Sr10Ca2Ga4Al10O32Te [I-4]; HSE; calculated band-gap energy: 2.49 eV
Sr3Nd8Ni8Sb8Te3 [Imm2]; r2SCAN+rVV10 (remark: 4f levels left out); calculated band-gap energy: 0.26 eV
tetragonal AgIn3P2Te2 [P-4m2]; HSE; calculated band-gap energy: 0.73 eV
NaAlSe2 [C2/c]; HSE; calculated band-gap energy: 3.42 eV
tetragonal Ta4RePt2 [I4/mmm]; GGA-PBEsol; calculated band-gap energy: 0.00 eV
CaMnAlO4 [Pnma]; r2SCAN+U; calculated band-gap energy: 1.34 eV
tetragonal Cu2HgO4 [I4_1/a]; HSE; calculated band-gap energy: 1.61 eV
tetragonal Na3In2AlTe6 [I-42d]; r2SCAN+rVV10; calculated band-gap energy: 2.03 eV
orthorhombic CsZn2AlTe4 [Ima2]; HSEsol; calculated band-gap energy: 2.91 eV
monoclinic SmTiO2N [P2_1]; GW (G₀W₀@r2SCAN) (remark: 4f levels left out); calculated band-gap energy: 3.09 eV
ZnNi(CN)4 [P42/mcm], no spin; r²SCAN; calculated band-gap energy: 3.43 eV
monoclinic RbTlCuNbOTe3 [P2_1/c]; r²SCAN; calculated band-gap energy: 1.39 eV
orthorhombic GdSBr [Pmmn]; HSE; calculated band-gap energy: 3.79 eV
hexagonal CsNdTe2 [P6_3/mmc]; vdW-DF-cx (remark: 4f levels left out); calculated band-gap energy: 1.19 eV
monoclinic Cs3BS3 [P2_1/c]; HSE; calculated band-gap energy: 3.53 eV
monoclinic RhTi2Te4 [C2/m]; r²SCAN; calculated band-gap energy: 0.00 eV
trigonal Mg4Sn2Te3I6 [P-3m1]; G0W0 with spin-orbit coupling; calculated band-gap energy: 0.79 eV
Ba3WO6 [Fm-3m]; r2SCANh; calculated band-gap energy: 3.95 eV
2H-molybdenum(IV) telluride [P6_3/mmc]; HSE; calculated band-gap energy: 1.20 eV; vs measured: band gap = 0.88 eV (2H, 300 K, infrared measurement at ambient conditions)
trigonal GeSb2O6 [P312]; HSE; calculated band-gap energy: 2.78 eV
Be3ZnPo4 [P-43m]; r²SCAN; calculated band-gap energy: 1.53 eV
SrCa2Ru2O7 [Cmc21]; r2SCAN+rVV10; calculated band-gap energy: 0.00 eV
orthorhombic Sc2HfGe3 [Cmcm]; r²SCAN; calculated band-gap energy: 0.00 eV
Hf9Al4C6 [C2/m]; r²SCAN; calculated band-gap energy: 0.00 eV